crystal & space group & case & observed & theory & V/N [Å^3/atom] \\
\hline
strontium ruthenium iron phosphide (SrRuFeP$_2$) & I$\bar{4}$m2 & - & - & WC & 17.0 \\
VMo4Sn & Cmmm & - & - & DFT-r2SCAN & 16.0 \\
zinc gold antimonide (ZnAuSb) & P6$_3$mc & +1.5% (0001) biaxial strain & - & PET-OMat-S (machine-learned potential) & 22.7 \\
C2Cl6Zn & P21/c & at 2 GPa & - & rVV10 & 21.4 \\
Zn4S2SeTe & Pm & -1.6% biaxial strain in the (001) plane & - & PET-OMAD-S (machine-learned potential) & 21.7 \\
LiCr2IO6 & R3 & - & - & DFT-HSE06 & 10.8 \\
NaCrSe2 & P-3m1 & - & NaCrSe2 (R-3m): volume 20.34 Å³/atom (4 K, diffraction) & DFT-PBEsol & 20.3 \\
CaLaPd2Si4 & Amm2 & - & - & DFT-PBEsol & 18.7 \\
La$_4$CoAg$_2$ intermetallic & C2/m & at 2 gigapascals & - & DFT-PBEsol & 25.2 \\
scandium tin nitride (Sc$_6$Sn$_2$N) & P$\bar{3}$m1 & - & - & DFT-PBEsol & 19.5 \\
copper cobalt sulfide (Cu$_2$CoS$_3$) & Pmmn & +0.5% uniaxial strain parallel to [001] & - & DFT-r2SCAN & 17.9 \\
TiPt$_2$Al intermetallic & P4/mmm & - & - & optB88-vdW & 15.1 \\
Pt$_4$Au$_3$Sn intermetallic & I4/mmm & - & - & SG4 & 16.2 \\
AlAsO$_4$ & C2 & - & AlAsO4 (P3121): volume 13.61 Å³/atom (173 K, diffraction) & DFT-HSE06 & 15.8 \\
cobalt chromium gallium oxide (Co$_2$CrGaO$_6$) & R3 & +0.8% (0001) biaxial strain & - & MACE-MPA-0 (machine-learned potential) & 9.8 \\
cadmium scandium tin oxide (CdSc$_2$SnO$_6$) & R3 & - & - & PET-OMat-S (machine-learned potential) & 12.7 \\